{"compound": "K6HgTe4", "space_group": "P63mc", "method": "r2SCAN+D3(BJ)", "electron band mass [m_e]": 0.32}
{"compound": "zinc-blende germanium carbide", "system": "biaxial ε∥ = +3%, (001) plane", "method": "DFT-PBEsol", "electron band mass [m_e]": 0.34}
{"compound": "RbLaAu4O8", "space_group": "I-4", "system": "biaxial ε∥ = -1.2%, (001) plane", "method": "WC", "remark": "doubtful: the k-points may have missed a band edge, or a crossing of bands", "electron band mass [m_e]": 1.44}
{"compound": "HT-lithium cobaltate", "method": "GLLB-SC", "electron band mass [m_e]": 1.74}
{"compound": "Ga3Al2N5", "space_group": "R3m", "system": "biaxially strained by +1.5% in the (0001) plane, cell otherwise fixed", "method": "r2SCAN+rVV10", "electron band mass [m_e]": 0.22}
{"compound": "Cu2GaScO4", "space_group": "P-3m1", "method": "PBE+U", "electron band mass [m_e]": 0.45}
{"compound": "Y2ScInN4", "space_group": "R3m", "system": "-1.5% biaxial strain in the (0001) plane", "method": "DFT-PBEsol", "electron band mass [m_e]": 0.35}
{"compound": "strontium titanium oxide", "space_group": "Imma", "system": "biaxial ε∥ = -2.4%, (001) plane", "measured": "SrTiO3 (Pm-3m): electron mass = 1.5 mₑ (a cyclotron mass, at a low temperature, by quantum oscillations, on electron-doped single crystals)", "method": "DFT (LDA)", "electron band mass [m_e]": 0.57}
{"compound": "rock-salt rubidium iodide", "space_group": "Fm-3m", "system": "under 4.5 GPa pressure", "measured": "RbI (Fm-3m) at ambient pressure: electron mass = 0.72 m_e (polaron mass, cyclotron resonance)", "method": "DFT-PBEsol", "electron band mass [m_e]": 0.47}
{"compound": "CdI2-type hafnium disulphide", "system": "under uniaxial strain of +2% in the [1-100] direction, other dimensions fixed", "method": "PBE+D3(BJ)", "remark": "doubtful", "electron band mass [m_e]": 0.57}
{"compound": "Ga5AlP6", "space_group": "C222", "system": "biaxial ε∥ = +2.4%, (001) plane", "method": "DFT-PBEsol", "electron band mass [m_e]": 0.31}
{"compound": "cesium hexafluoronickelate(IV)", "space_group": "Fm-3m", "method": "DFT-PBE", "electron band mass [m_e]": 5.10}
{"compound": "CdBe4S5", "space_group": "R3m", "method": "DFT-PBEsol", "electron band mass [m_e]": 0.58}
{"compound": "Ti3SiO8", "space_group": "P2/m", "system": "biaxial ε∥ = -2.4%, (001) plane", "method": "LAK", "remark": "doubtful", "electron band mass [m_e]": 1.08}
{"compound": "Cs2AgGaCl6", "space_group": "P-3m1", "system": "uniaxially strained by +1.6% along [0001]", "method": "PBE+D3(BJ)", "electron band mass [m_e]": 0.70}
{"compound": "W2MoO9", "space_group": "Cmmm", "method": "TPSS", "remark": "doubtful: the gap is so narrow that the bands may be inverted", "electron band mass [m_e]": 0.22}
{"compound": "TiSi2O6", "space_group": "C2", "system": "uniaxially strained by -1% along [010]", "method": "DFT-PBEsol", "remark": "doubtful", "electron band mass [m_e]": 6.23}
{"compound": "HgZnS2", "space_group": "P2", "method": "DFT-PBE", "electron band mass [m_e]": 0.13}
{"compound": "NaBaZrBiO6", "space_group": "P4/nmm", "method": "DFT-r2SCAN", "remark": "doubtful", "electron band mass [m_e]": 0.38}
{"compound": "BaPbTi2O6", "space_group": "Pm", "system": "biaxial ε∥ = -1.5%, (001) plane", "method": "DFT-PBE", "electron band mass [m_e]": 0.73}
{"compound": "zirconium oxide", "space_group": "P42/nmc", "method": "DFT-PBE", "electron band mass [m_e]": 0.81}
{"compound": "alpha-quartz silicon dioxide", "measured": "SiO2 (amorphous): electron mass = 0.5 m_e (film, tunnelling effective mass, thermally grown thin oxide, Fowler-Nordheim tunnelling)", "method": "DFT-r2SCAN", "electron band mass [m_e]": 0.50}
{"compound": "BaLa3As3S", "space_group": "P-6m2", "method": "DFT-PBE", "electron band mass [m_e]": 1.09}
{"compound": "Cu2ClI", "space_group": "P3m1", "method": "GFN1-xTB (tight binding)", "electron band mass [m_e]": 0.29}
{"compound": "alpha-germanium monoselenide", "space_group": "Pnma", "method": "rVV10", "electron band mass [m_e]": 0.27}
{"compound": "Mg5Zn2O7", "space_group": "C2/m", "system": "uniaxially strained by +3% along [010]", "method": "DFT-PBEsol", "electron band mass [m_e]": 0.30}
{"compound": "Cu2InGaO4", "space_group": "P-3m1", "method": "DFT-r2SCAN", "electron band mass [m_e]": 0.48}
{"compound": "SrZnSn2O6", "space_group": "R3", "system": "on the lattice of ZnCdSn2O6", "method": "PW91+U", "electron band mass [m_e]": 0.25}
{"compound": "sodium lutetium sulfide", "space_group": "R-3m", "system": "[1-100], [11-20] shear strain component = +3.6%", "method": "PBEsol+D3", "remark": "doubtful", "electron band mass [m_e]": 0.45}
{"compound": "Pb6CdSe7", "space_group": "R-3m", "method": "DFT-r2SCAN", "remark": "doubtful", "electron band mass [m_e]": 0.15}
{"compound": "Li5TaO5", "space_group": "C2/m", "method": "DFT-PBEsol", "remark": "doubtful", "electron band mass [m_e]": 0.91}
{"compound": "SnMgO2", "space_group": "P21/m", "system": "biaxial ε∥ = -0.5%, (001) plane", "method": "PBE+D3(BJ)", "electron band mass [m_e]": 0.64}